Mn₂O₃(OH) (#12) / r2SCAN+U / calculated band-gap energy 1.19 eV
KNb₄O₅F (#123) / PBE / calculated band-gap energy 0.00 eV
CsClO3 (R3m) / HSE06 / calculated band-gap energy 6.90 eV
BaAg₂GeS₄ (#23) / r2SCAN / calculated band-gap energy 1.07 eV [experiment: BaAg2GeS4 (tetragonal, I-42m): band gap = 2.12 eV]
CsHg₂AlS₄ (#20) / HSE06 / calculated band-gap energy 2.04 eV
IrOs₂O₆ (#136) / r2SCAN / calculated band-gap energy 0.00 eV
RbHgI₃ (#2) / HSE06 / calculated band-gap energy 3.25 eV
CaHSI (#186) / HSE06 / calculated band-gap energy 4.76 eV
PbB₂O₃F₂ (#45) / HSE06 / calculated band-gap energy 6.45 eV
Cs₂InBi (#57) / HSE06 / calculated band-gap energy 0.00 eV
Sr₃Au₂Zn₂As₄ (#164) / HSE06 / calculated band-gap energy 0.00 eV
tetragonal Sr₂MgMoO₆ / HSE06 / calculated band-gap energy 3.54 eV [experiment: band gap = 2.7 eV (powder, diffuse reflectance)]
LaGaSi (#109) / PBE / calculated band-gap energy 0.00 eV
Sn₃ICl₅ (#38) / HSE06 / calculated band-gap energy 3.08 eV
Tl₂Cd₃Se₄ (#134) / HSE06 / calculated band-gap energy 1.91 eV
KPt₂Te₃ (#166) / HSE06 / calculated band-gap energy 0.96 eV
LuHfF₇ (#44) / HSE06 / calculated band-gap energy 8.84 eV
BiIrF₆ (#148) / HSE06 / calculated band-gap energy 3.23 eV
PH₃ (#160) / HSE06 / calculated band-gap energy 4.87 eV
K₂LiLuBi₂ (#115) / HSE06 / calculated band-gap energy 1.74 eV
Cu2Mg2S3 (R-3m) / HSE06 / calculated band-gap energy 2.70 eV
KInSn₂ (#20), start: r²SCAN / GW (G₀W₀@r2SCAN) / calculated band-gap energy 0.52 eV
Cs₂TiCl₄F₂ (#12) / HSE06 / calculated band-gap energy 3.54 eV
CoMnO₃(OH) (#6) / r2SCAN / calculated band-gap energy 0.88 eV
Mg₂Pt₂Sn (#127) / r2SCAN / calculated band-gap energy 0.00 eV
Cu₂CoO₃ (#59) / PBE+U / calculated band-gap energy 0.35 eV [experiment: Cu2CoO3 (Pmmn): band gap = 1.34 eV (nanostructure, diffuse reflectance)]
cristobalite-like BPO₄ / GW (G₀W₀@r2SCAN) / calculated band-gap energy 11.27 eV
Ca3LaCu (Cmcm) / r2SCAN / calculated band-gap energy 0.00 eV
BaCuSeF (#129) / HSE06 / calculated band-gap energy 2.61 eV [experiment: band gap = 3.0 eV (optical measurement)]
MoTeS (#62) / r2SCAN+D4 / calculated band-gap energy 0.00 eV
Cs₂HfTe₂Se (#36) / HSE06 / calculated band-gap energy 1.93 eV
CsAs₄O₆Cl (#160) / DD-r2SCANH with spin-orbit coupling / calculated band-gap energy 6.14 eV